Simulation summary

Compound  experiment  Method  Hill shear modulus [GPa]  Isotropic Young's modulus in the Voigt–Reuss–Hill (VRH) scheme [GPa]  C11 [GPa]  C12 [GPa]  C44 [GPa]
aluminum antimonide (AlSb)  shear modulus 31.9 GPa, Young's modulus 83 GPa (polycrystal, 298 K), C11 89.4 GPa (300 K), C12 44.2 GPa (single crystal, 298 K, adiabatic), C44 41.6 GPa (cubic ZnS structure)  TPSS  29.55  74.47  79.28  37.96  37.56